Simulation summary

At the MACE-MPA-0 (machine-learned potential) level, cubic Al4Sb3P (P-43m, cubic) (uniaxial strain ∥ [111]: +1%) shows a V/N of 27.3 Å³/atom.
At the DFT-PBE level, Rb2CdHfSe4 (P-6m2) (+1.5% biaxial strain in the (0001) plane) shows a V/N of 36.5 Å³/atom.
At the DFT (r2SCAN) level, altaite (PbTe) shows a V/N of 34.9 Å³/atom. In experiments on it, the volume is 33.90 Å³/atom (diffraction).
According to PET-OMAD-S+D3(BJ) (machine-learned potential), tetragonal YSc4N5 (I4/m, tetragonal) has a V/N of 11.5 Å³/atom.
At the DFT (r2SCAN) level, monoclinic Sb2O5 (P2_1/c, monoclinic) ((100) in-plane biaxial strain of +1.6%) shows a V/N of 11.7 Å³/atom. Experimentally, unstrained Sb2O5 (C2/c) has a volume of 11.37 Å³/atom (diffraction).
At the DFT-PBEsol level, monoclinic Sn3GeO8 (C2/m, monoclinic) ((001) in-plane biaxial strain of -3%) shows a V/N of 11.2 Å³/atom.
At the DFT (r2SCAN) level, AgCu3O2 (Cmce) (-1% biaxial strain in the (001) plane) shows a V/N of 14.2 Å³/atom.
At the DFT-PBE level, tetragonal Al4PAs2Sb (I-42m, tetragonal) shows a V/N of 24.4 Å³/atom.
According to SevenNet-0 (machine-learned potential), rhombohedral MgPtO2 (R-3m, rhombohedral) (uniaxial strain ∥ [11-20]: +1%) has a V/N of 11.8 Å³/atom.
At the DFT (LDA) level, orthorhombic NbMoReWS8 (Pmm2, orthorhombic) ((010) in-plane biaxial strain of -2%) shows a V/N of 16.2 Å³/atom.
According to rev-vdW-DF2, trigonal WMoSeTe3 (P3m1, trigonal) ((0001) in-plane biaxial strain of -0.8%) has a V/N of 23.8 Å³/atom.
According to optB86b-vdW, tetragonal SnAl7 (P4/mmm, tetragonal) has a V/N of 18.0 Å³/atom.
According to PET-OMAD-S (machine-learned potential), orthorhombic Ir3Pt (Cmmm, orthorhombic) (uniaxial strain ∥ [100]: +1.6%) has a V/N of 14.4 Å³/atom.
According to SevenNet-l3i5 (machine-learned potential), monoclinic VNb2N3 (C2/m, monoclinic) has a V/N of 10.3 Å³/atom.
According to DFT-PBEsol, orthorhombic SiGe (Imm2, orthorhombic) has a V/N of 21.3 Å³/atom.
According to PBEsol+D3(BJ), beta-SiC has a V/N of 10.3 Å³/atom. In the lab, it shows a volume of 10.35 Å³/atom (diffraction).
According to PET-MAD-S 1.6 (machine-learned potential), rhombohedral VTaC2 (R-3m, rhombohedral) ((0001) in-plane biaxial strain of +1%) has a V/N of 10.2 Å³/atom.
At the DFT-PBE level, rhombohedral InGaCdO4 (R3m, rhombohedral) shows a V/N of 13.5 Å³/atom.
According to PET-OMat-S (machine-learned potential), monoclinic ZnVAsO6 (Cm, monoclinic) has a V/N of 13.1 Å³/atom.
According to PBE+D2, B1 AlN ((111) in-plane biaxial strain of -1.6%) has a V/N of 8.0 Å³/atom. In experiments on unstrained AlN (P63mc), the volume is 10.43 Å³/atom (diffraction).
According to RPBE, InP (P63/mmc) has a V/N of 22.1 Å³/atom. In experiments on InP (F-43m), the volume is 25.27 Å³/atom (diffraction).
According to SevenNet-0 (machine-learned potential), monoclinic Ni3GeSi2 (Pm, monoclinic) has a V/N of 12.3 Å³/atom.
At the DFT-PBEsol level, trigonal MgCd5S6 (P3m1, trigonal) shows a V/N of 24.4 Å³/atom.
At the Stillinger-Weber (force field) level, CdHgZn3S5 (R3m) (-0.75% biaxial strain in the (11-20) plane) shows a V/N of 21.6 Å³/atom.